Calculated properties

GeO8Sn3 (C2/m) | HSEsol | theoretical E_g: 2.65 eV
CNTi2 (Pmmn), O(N), 1 out of 8 | DFT (PBEsol) | substitutional energy: -1.87 eV
CaClPSr (P4/mmm), (110) facet, slab thickness = 9.1 Å | HSE06 hybrid DFT | ionization potential: 3.79 eV
AlBNSb (P3m1), (11-20) facet, slab thickness = 3.4 Å | DFT (PBEsol) | ionization potential: 4.90 eV
GeS3Se3Sn2 (Cm), ultrathin sheet, 2L | DFT-LDA (remark: doubtful) | conduction band minimum below the vacuum level: 5.61 eV
HfO8TiZr2 (I-42m) | DFT (PBEsol) | ε_s: 38.6
MoNbSe8W2 (Pmm2), neutral Se(W) (site 2 of 2), simulation box of 24 atoms | PBE+D3(BJ) | DOS near E_F (about ±0.4 eV): 0.474 states/eV per atom
beta-NaFeO2-type magnesium silicon nitride, (010) facet, slab thickness = 6.5 Å | DFT (PBE) | conduction band minimum below the vacuum level: 2.76 eV
Cd2SeTe (P3m1), (11-20) surface, 9.1 Å film | HSEsol | ionization potential: 6.19 eV
Li (Fm-3m), (001) surface, 8.6 Å film | DFT (PBE) | surface energy: 0.48 J m-2
C6GePbSi6Sn2 (Pm), ultrathin sheet, 1L | rVV10 (remark: doubtful) | workfunction: 3.90 eV
HfSSe (P3m1), ultrathin sheet, 3L | PBE+D3(BJ) | theoretical minimum direct band gap: 1.543 eV
CoNi3Si8 (Pm-3m), neutral V(Ni), pure-element reservoirs, 24-atom supercell | SCAN (remark: doubtful: it includes the strain energy of another functional's geometry) | energy of formation: 2.99 eV
As2CdKY (Cmc2_1) | PET-MAD-S 1.6 (machine-learned potential) | incompressibility: 47 GPa
B4N3P (P-43m) | GFN1-xTB (tight binding) (remark: doubtful) | CBM effective mass: 0.52 m_e
2H-niobium disulphide, ultrathin sheet, 4L | PBE+D2 | DOS near E_F (about ±0.2 eV): 0.854 states/eV per atom
2H-carborundum | PET-OMAD-S (machine-learned potential) | volume: 10.4 A^3/atom; vs experimental value: volume 10.34 Å³/atom (diffraction)
CdH2O2 (P-3m1), neutral H vacancy, 30-atom cell | DFT-LDA | net μ_spin per cell: 0.962 μ_B | maximum atom-resolved spin moment: 0.231 μ_B
Pt4Si4TiZr3 (Pm), Pd(Pt) (site 4 of 4), 1 out of 8 | r2SCAN meta-GGA (remark: doubtful: the average over energy may be far from the value at the Fermi level itself, and can even change the other way) | DOS near E_F (about ±0.4 eV): 0.293 states/eV per atom
CdS3Sn (R32), Sb(Sn), 1 out of 6 | DFT (PBEsol) | DOS near E_F (about ±0.4 eV): 0.103 states/eV per atom
Ge3Se4Sn (P2_1/m), ultrathin sheet, 1L | rev-vdW-DF2 | CBM effective mass: 0.18 m_e
Fe2Ni, (10-10)-cut slab, ~10 Å thick ({211} of the parent cubic lattice) | DFT-LDA | DOS near E_F (about ±0.2 eV): 1.239 states/eV per atom | spin polarisation of the electronic states near the Fermi level: -28.81 % | maximum atom-resolved spin moment: 2.588 μ_B
aluminium nitride (F-43m) | optB88-vdW | incompressibility: 192 GPa; vs experimental value: AlN (hexagonal, P63mc): bulk modulus 207.9 GPa
rock-salt lithium chloride (Fm-3m), S(Cl), 1 out of 27 | PBE+D4 (remark: doubtful: it includes the strain energy of another functional's geometry) | substitutional energy: 3.39 eV